Within HSE06, rhombohedral Al$_5$Bi$_2$AsSb$_2$ (space group R3m, no. 160) is found to have a theoretical bandgap energy of 0.56 eV. W6RuCo (space group Pm-3) was studied in HSE06, where its theoretical bandgap energy equals 0.00 eV. Within HSE06, orthorhombic RbCsO$_6$ (space group Cmmm, no. 65) is found to have a theoretical bandgap energy of 0.00 eV. tetragonal YBaCuFeO$_5$ (space group P4mm, no. 99) was studied in PBEsol (remark: not the ground state), where its theoretical bandgap energy equals 0.00 eV. trigonal CoIn$_2$SnBi (space group P3m1, no. 156) was studied in HSE06, where its theoretical bandgap energy equals 0.00 eV. Within GW (G₀W₀@PBEsol), orthorhombic YNbO$_4$ (space group Cmmm, no. 65) is found to have a theoretical bandgap energy of 3.96 eV. When YNbO4 (monoclinic fergusonite, C2/c) is measured, the band gap is 4.56 eV (powder, 300 K, diffuse reflectance). Within HSE06, monoclinic Ga$_2$SeS$_2$ (space group Cm, no. 8) is found to have a theoretical bandgap energy of 1.78 eV. monoclinic ClF (space group P2$_1$/c, no. 14) was studied in B1WC, where its theoretical bandgap energy equals 3.67 eV.